Simulation summary

ordered Mg0.5Cd0.5SiSb0.5P1.5 in P1, No. 1
functional: r²SCAN
calculated E_gap: 1.32 eV

SrZnOTe in Cmc21
functional: HSE06
calculated E_gap: 2.75 eV

ordered PbBrI0.75Cl0.25 in Cm, No. 8
functional: r2SCAN+rVV10
calculated E_gap: 2.74 eV

Mg2Ga2Se3Te2 in P-3m1
functional: rev-vdW-DF2
calculated E_gap: 0.97 eV

La2SnN in R-3m
functional: r2SCAN+D3(BJ)
calculated E_gap: 0.00 eV

SnPb2O4 in P1, No. 1
functional: HSE06
calculated E_gap: 2.88 eV

LiCu3 in Pmm2, No. 25
functional: optB88-vdW
calculated E_gap: 0.00 eV

HfO2 in P42/nmc, +4.5% uniaxial strain along [001]
functional: HSE06
calculated E_gap: 6.45 eV
experiment: unstrained HfO2 (phase not stated): band gap 6.0 eV

diamond (carbon), +1.2% uniaxial strain parallel to [111]
functional: rMGGAC
calculated E_gap: 4.52 eV
experiment: unstrained C (diamond, Fd-3m): band gap 5.5 eV

Rb2NaBaF6 in Fm-3m, No. 225
functional: r²SCAN
calculated E_gap: 0.00 eV

W6PtGa in Pm-3, No. 200
functional: r2SCAN+SOC
calculated E_gap: 0.00 eV

ordered Sn0.25Si0.375Ge0.375 in Cm, No. 8
functional: HSE06
calculated E_gap: 0.38 eV

PbB2SiO6 in R-3, No. 148, in the unit cell of PbB2GeO6
functional: AK13
calculated E_gap: 5.50 eV

LaAg5F8 in I-4m2, No. 119
functional: r2SCANh+SOC
calculated E_gap: 2.18 eV

zirconium disulphide (ZrS2) in P63mc, No. 186, uniaxial [0001] strain of +3.6%, laterally clamped
functional: r2SCAN+D3(BJ)
calculated E_gap: 1.43 eV
experiment: ZrS2 (P-3m1): band gap 1.68 eV (n-type)

ordered Sr0.5Ca0.5BiF5 in C2, No. 5
functional: HSE06
calculated E_gap: 6.05 eV